| compound | space group | method | mean atomic volume [Å³ per atom] | experimental value |
|---|---|---|---|---|
| orthorhombic InAlO3 | Imma | PBEsol | 10.0 | - |
| tetragonal BaSrTi2O6 | I4mm | MACE-MPA-0 (machine-learned potential) | 12.9 | - |
| orthorhombic Pb3CdS4 | Pmmm | r2SCAN | 25.1 | - |
| chalcopyrite MgSiP2 | I-42d | PBE | 21.2 | volume = 20.65 Å³/atom (diffraction) |